{"compound": "K2HfBr6", "space_group": "P21/c", "method": "r2SCAN+rVV10", "ΔHf [eV per atom]": -1.83}
{"compound": "orthorhombic Ni2TiSi", "space_group": "#62", "method": "r2SCAN meta-GGA", "ΔHf [eV per atom]": -0.66}
{"compound": "monoclinic HgSnSe", "space_group": "#11", "method": "r2SCAN+rVV10", "ΔHf [eV per atom]": -0.25}
{"compound": "Mg2Rh", "space_group": "I4/mmm", "method": "r2SCAN meta-GGA", "ΔHf [eV per atom]": -0.43}
{"compound": "tetragonal Th2Sb3Se", "space_group": "#99", "method": "r2SCAN+rVV10", "ΔHf [eV per atom]": -1.22}
{"compound": "Mg6NiO8", "space_group": "Fm-3m", "method": "r2SCAN+U", "ΔHf [eV per atom]": -2.63}
{"compound": "defect chalcopyrite ZnIn2Se4", "method": "HSE06 hybrid DFT", "ΔHf [eV per atom]": -0.73}
{"compound": "triclinic Nb16Be24Si8Br", "space_group": "#1", "system": "nonmagnetic calculation", "method": "r2SCAN meta-GGA", "ΔHf [eV per atom]": -0.29}
{"compound": "tetragonal CdAs2", "space_group": "#96", "lab value": "CdAs2 (I4122): formation enthalpy -23.4 kJ/mol (by electromotive force measurements)", "method": "HSE06 hybrid DFT", "ΔHf [eV per atom]": -0.14}
{"compound": "LiTlTe", "space_group": "P4/nmm", "method": "r2SCAN+rVV10", "ΔHf [eV per atom]": -0.74}
{"compound": "orthorhombic Ho8CoCu8Pb7", "space_group": "#42", "method": "DFT (PBEsol)", "ΔHf [eV per atom]": -0.33}
{"compound": "Bi7PdSb24S48", "space_group": "P1", "method": "r2SCAN+rVV10", "ΔHf [eV per atom]": -0.31}
{"compound": "monoclinic Cu2SiTe3", "space_group": "#9", "method": "HSEsol", "ΔHf [eV per atom]": -0.18}
{"compound": "orthorhombic Hf4CoN2", "space_group": "#63", "method": "r2SCAN meta-GGA", "ΔHf [eV per atom]": -1.27}
{"compound": "Mg7NiO8", "space_group": "P4/mmm", "method": "r2SCAN meta-GGA", "ΔHf [eV per atom]": -2.75}
{"compound": "hexagonal RbMgF3", "space_group": "P63/mmc", "method": "r2SCAN meta-GGA", "ΔHf [eV per atom]": -3.54}